Computed values

| crystal | space group | case | theory | remark | result | experimental value |
|---|---|---|---|---|---|---|
| Ag2SI4 | I4/m | - | optB88-vdW | - | heat of formation -0.3 eV/atom | - |
| chalcopyrite CuInTe2 | - | -3% strain along [100], no Poisson relaxation | HSE06 | - | calculated energy gap 1.0 eV | unstrained CuInTe2 (I-42d): band gap = 0.93 eV (polycrystal, 295 K, diffuse reflectance) |
| BeCN2 | I-4m2 | +4.5% biaxial strain in the (001) plane | PBEsol | - | atomic volume 10 Å3/atom | - |
| Ga4C3 | R-3m | (0001) plane strained biaxially by +0.8% | GW (G0W0 from r2SCAN) | - | calculated energy gap 1.0 eV | - |
| BaMoPO6 | P312 | - | PBEsol+DMFT | not the ground state | largest long-lived d-shell local moment in the paramagnetic state 0.903 μB; max. d-shell μ_inst 1.650 μB | - |
| CsZnSbCl6 | P312 | - | LDA | doubtful: it includes the strain energy of another functional's geometry | heat of formation -1.4 eV/atom | - |
| Cd3Hg2Se5 | I-4m2 | uniaxial strain ε = +1% along [100] | r²SCAN | - | E_strain 0.375 meV per atom; axial stress under uniaxial loading (tensile positive) 0.413 GPa | - |
| In8SnPb | C2/m | - | HSE12s | - | atomic volume 27 Å3/atom | - |
| Zr2SSeTe2 | P3m1 | - | LDA | - | density of states N(E) averaged over approximately EF ± 0.2 eV 0.260 states/eV per atom | - |
| PdCu3 | Pmm2 | - | revTPSS | - | density of states N(E) averaged over approximately EF ± 0.2 eV 0.321 states/eV per atom; mean Fermi velocity ⟨vF⟩ 7.134 10⁵ m/s | - |
| ZrTe | P63mc | - | HSE06 | doubtful: the gap is so narrow that the bands may be crossed or inverted | calculated energy gap 0.1 eV | - |
| ScPt2Ga | P4/mmm | - | r²SCAN | - | heat of formation -1.0 eV/atom | - |
| In2BiSbS2 | Cm | -3% strain along [010], no Poisson relaxation | SevenNet-0+D3(BJ) (machine-learned potential) | without LO-TO splitting | highest phonon wavenumber at q = 0 (without LO–TO splitting) 260 cm-1 | - |
| In3Al3Sb2As4 | P3m1 | at 1 GPa | HSE06 | without LO-TO splitting | highest phonon wavenumber at q = 0 (without LO–TO splitting) 378 cm-1 | - |
| ZrPdNiSi2 | I-4m2 | - | HISS | without LO-TO splitting | highest phonon wavenumber at q = 0 (without LO–TO splitting) 522 cm-1 | - |
| ilmenite-type NaNbO3 | R-3 | - | PBE0 | - | calculated direct gap Eg,dir 6.435 eV | NaNbO3 (Pbcm): smallest direct gap = 4.45 eV (295 K, spectroscopic ellipsometry) |
| wurtzite BeTe | P63mc | +1.5% biaxial strain in the (11-20) plane, other dimensions held | r²SCAN | - | E_strain 4.638 meV per atom; avg. in-plane stress (+ = tension) 2.139 GPa | - |
| FeNi7 | Fm-3m | - | HSE06 | doubtful: the cell isn't fully relaxed | atomic volume 11 Å3/atom | - |
| CaPtGaAl2 | I4mm | - | PBEsol | - | density of states N(E) averaged over approximately EF ± 0.2 eV 0.403 states/eV per atom; Voigt–Reuss–Hill shear modulus 36.79 GPa; VRH-averaged elastic modulus E 96.64 GPa; C11 124.0 GPa; C12 48.94 GPa; C13 74.29 GPa | - |
| Ba3In2O6 | I4/mmm | +1% biaxial strain in the (110) plane | M08-SO | - | calculated direct gap Eg,dir 5.067 eV | - |
| Sc3YAl2N6 | P-3m1 | - | PET-OMAD-S (machine-learned potential) | without LO-TO splitting | highest phonon wavenumber at q = 0 (without LO–TO splitting) 676 cm-1 | - |
| ScAlO3 | P21/m | - | r2SCAN+D3(BJ)-ATM | doubtful | directional harmonic mean hole mass ⟨1/mh*⟩⁻¹ 2.260 m_0 | - |
| InGa3P4 | Pm | - | HSE06 | - | calculated energy gap 1.8 eV | - |
| HfVTa4Nb4 | P-1 | - | HSE06 | - | calculated energy gap 0.0 eV | - |
| Y2ScInN4 | P4/mmm | (001) plane strained biaxially by +3% | HSEsol | - | calculated energy gap 0.3 eV | - |
| CsRbK2OI2 | I4mm | - | r²SCAN | without LO-TO splitting | highest phonon wavenumber at q = 0 (without LO–TO splitting) 269 cm-1 | - |
| La4Se3SCl4 | Pm | - | r²SCAN | - | mean high-frequency relative permittivity 6.145; isotropically averaged refractive index n(λ → ∞) 2.479 | - |
| La3NOS2 | C2/m | +0.75% shear strain between [100] and [010] | PBEsol | - | E_strain 0.158 meV per atom; shear component of the stress tensor 0.315 GPa | - |
| Mo2VN3 | Amm2 | - | SOGGA | - | atomic volume 9 Å3/atom | - |
| SnSiO4 | Cmmm | at 10 GPa | evGW@r2SCAN | - | calculated direct gap Eg,dir 5.967 eV | - |
| Nb3Rh | Fm-3m | - | PBEsol+SOC | - | density of states N(E) averaged over approximately EF ± 0.2 eV 0.674 states/eV per atom | - |
| Ba2SeH2 | P-3m1 | - | HSE06 | - | calculated energy gap 2.9 eV | - |